C15 Ir<sub>2</sub>Lu / SevenNet-l3i5 (machine-learned potential) / formation energy -0.83 eV/atom
Ir<sub>2</sub>Zr<sub>2</sub>La (space group I4/mmm), at 3 gigapascals / PET-MAD-S 1.6 (machine-learned potential) / volume 22.2 Å³/atom
Pt<sub>2</sub>Na<sub>4</sub>S<sub>2</sub>TeSe (space group Cm) / DFT-r2SCAN / volume 23.4 Å³/atom
rhombohedral BaTiO3 (space group R3m), +1% uniaxial strain along [11-20] / DFT-HSE06 / calculated band gap 3.67 eV [experimental value: unstrained BaTiO3 (tetragonal, P4mm): band gap 3.3 eV]
C40 VSi<sub>2</sub> (space group P6<sub>2</sub>22), under uniaxial strain of +2.4% in the [11-20] direction, other dimensions fixed / DFT-r2SCAN / lowest optical phonon at the zone centre (negative if imaginary) 157.9 cm⁻¹
AlGa<sub>3</sub>N<sub>4</sub> (space group Cm) / DFT-r2SCAN / volume 11.8 Å³/atom
ilmenite-type MgGeO<sub>3</sub> (space group R-3), -3% (10-10) biaxial strain / ωB97X / calculated smallest direct gap 11.51 eV [experimental value: unstrained MgGeO3 (Pbca): optical gap 5.68 eV (polycrystal, 295 K, diffuse reflectance)]
Y<sub>2</sub>S (space group P4/nmm) / DFT-PBEsol / volume 25.0 Å³/atom
MoW<sub>4</sub>Nb (space group Amm2) / DFT-PBEsol (remark: doubtful: it relaxed to a cell whose proportions differ from the given one's by over 8%) / density of states within about 0.4 eV of the Fermi level 0.454 states/eV per atom
Zr<sub>3</sub>HfCN<sub>2</sub> (space group Imm2), fixed HfNb<sub>3</sub>CN<sub>2</sub> cell / r2SCAN+SOC / calculated band gap 0.00 eV
Al<sub>3</sub>BN<sub>2</sub>P<sub>2</sub> (space group P-4m2), +2.4% (001) biaxial strain / optB88-vdW / energy relative to the unstrained cell 10.11 meV/atom / mean in-plane stress, positive in tension 5.085 GPa
SbTeS2 (space group P1) / HISS / calculated band gap 1.06 eV
Au<sub>4</sub>GeBi<sub>2</sub>S (space group I4/mmm) / DFT-r2SCAN / density of states within about 0.2 eV of the Fermi level 0.374 states/eV per atom
CaSrI<sub>4</sub> (space group P2/m), -2% (100) biaxial strain / HSE06+D3 / volume 43.7 Å³/atom
AlFe<sub>2</sub>Si (space group P4/mmm), -1.2% (100) biaxial strain / DFT (LDA) / volume 10.3 Å³/atom
Ti3InN (space group Pm-3m), -1% biaxial strain in the (001) plane / r2SCAN+D3(BJ)-ATM+SOC / energy relative to the unstrained cell -3.160 meV/atom / mean in-plane stress, positive in tension 1.380 GPa
Y<sub>2</sub>SrF<sub>8</sub> (space group C2/m), ε_[001] = -1%, uniaxial / DFT-HSE06 / calculated band gap 9.41 eV
As1 Br6 K2 Tl1 (space group R3) / SevenNet-l3i5 (machine-learned potential) / lowest optical phonon at the zone centre (negative if imaginary) 28.69 cm⁻¹
BeTe (space group P4<sub>2</sub>/mnm) / PET-OMat-S (machine-learned potential) / volume 23.9 Å³/atom
In<sub>2</sub>GeSTe<sub>2</sub> (space group P3m1) / DFT (LDA) (remark: doubtful: it relaxed to a cell whose proportions differ from the given one's by over 8%) / volume 24.7 Å³/atom
Zn<sub>2</sub>GeSiAs<sub>4</sub> (space group I-42m) / DFT (LDA) / formation energy -0.12 eV/atom
Y2AlSi2 (space group Immm) / HISS / density of states within about 0.2 eV of the Fermi level 0.341 states/eV per atom
RbCaSbI6 (space group P312), +1.5% biaxial strain in the (0001) plane / DFT-PBEsol / volume 46.8 Å³/atom
AlLuLa<sub>2</sub>O<sub>6</sub> (space group R-3) / DFT-r2SCAN / density 7.504 g/cm³ / mean distance to the nearest neighbour 2.044 Å / lattice constant a 5.694 Å / lattice constant c 13.61 Å / mean distance from La to its 6 nearest neighbours 2.571 Å